Simulation summary

| Compound | Space group | Case | measured | Theory | Result |
|---|---|---|---|---|---|
| ordered Ga0.5Al1.5O3 | R3, rhombohedral | (0001) biaxial strain, ε = -2.4% | - | PBE | cell length a 4.755 Å; c-axis lattice parameter 13.42 Å; density 4.676 g/cm3; mean distance to the closest neighbouring atom 1.861 Å; distance from gallium to the closest atom in its first coordination shell 1.904 Å; maximum first-shell Ga–neighbour separation r_max 2.095 Å |
| Y3TaO7 | C2221 | - | a = 7.424, b = 10.476, c = 7.452 Å (diffraction, on the paper's own axes) | PBEsol | cell length a 7.465 Å; lattice constant b 10.44 Å; c-axis lattice parameter 7.398 Å; density 6.448 g/cm3; mean distance to the closest neighbouring atom 2.088 Å |
| intermetallic La2Co3 | Cmce, orthorhombic | (001) biaxial strain, ε = +1% | La2Co3 (Cmce): a = 4.853, b = 10.35, c = 7.801 Å (diffraction, on the paper's own axes) | PBE | cell length a 4.817 Å; lattice constant b 10.42 Å; c-axis lattice parameter 7.664 Å; density 7.854 g/cm3; mean distance to the closest neighbouring atom 2.623 Å; distance from cobalt to the closest atom in its first coordination shell 2.408 Å |
| WSnSe4 | P3m1 | - | - | rVV10 | cell length a 3.691 Å; c-axis lattice parameter 12.47 Å; density 6.978 g/cm3; mean distance to the closest neighbouring atom 2.673 Å |
| GeSb2Se4 | - | 2D sheet | - | rev-vdW-DF2 | cell length a 3.991 Å; mean distance to the closest neighbouring atom 2.785 Å; geometric thickness (center to center of the outermost atoms) 10.53 Å |
| AlBN2 | P-6m2, hexagonal | at 2 gigapascals | - | PBE+D3(BJ) | cell length a 2.861 Å; c-axis lattice parameter 6.435 Å; density 2.396 g/cm3; mean distance to the closest neighbouring atom 1.652 Å; distance from aluminum to the closest atom in its first coordination shell 1.652 Å; maximum first-shell Al–neighbour separation r_max 1.652 Å |
| Ruddlesden-Popper Sr3Fe2O6 | I4/mmm, tetragonal | (110) biaxial strain, ε = +1.2% | - | PBE | cell length a 3.908 Å; c-axis lattice parameter 20.46 Å; density 5.003 g/cm3; mean distance to the closest neighbouring atom 2.125 Å; distance from oxygen to the closest atom in its first coordination shell 1.943 Å; maximum first-shell O–neighbour separation r_max 1.978 Å |
| GeSiO4 | Pc | +3% biaxial strain in the (001) plane | - | LDA | cell length a 5.125 Å; lattice constant b 5.185 Å; c-axis lattice parameter 8.583 Å; density 2.986 g/cm3; mean distance to the closest neighbouring atom 1.640 Å; distance from silicon to the closest atom in its first coordination shell 1.622 Å |
| β-Cu2HgI4 | I-42m, tetragonal | - | a = 6.067, c = 12.227 Å (298 K, powder neutron diffraction), density 6.009 g/cm³ | r²SCAN | cell length a 6.086 Å; c-axis lattice parameter 12.62 Å; density 5.936 g/cm3; mean distance to the closest neighbouring atom 2.647 Å |
| intermetallic BaNiIn4 | Pmma, orthorhombic | - | - | PBE | cell length a 8.638 Å; lattice constant b 4.395 Å; c-axis lattice parameter 8.236 Å |
| intermetallic LaMn4Sn2 | I4/mcm, tetragonal | - | - | PBE | cell length a 8.093 Å; c-axis lattice parameter 7.820 Å |
| ordered Sr0.75Ca0.25CrO3 | Pm, monoclinic | - | - | PBE+U | cell length a 5.483 Å; lattice constant b 7.633 Å; c-axis lattice parameter 5.497 Å; interaxial angle β in the conventional cell 90.30 deg |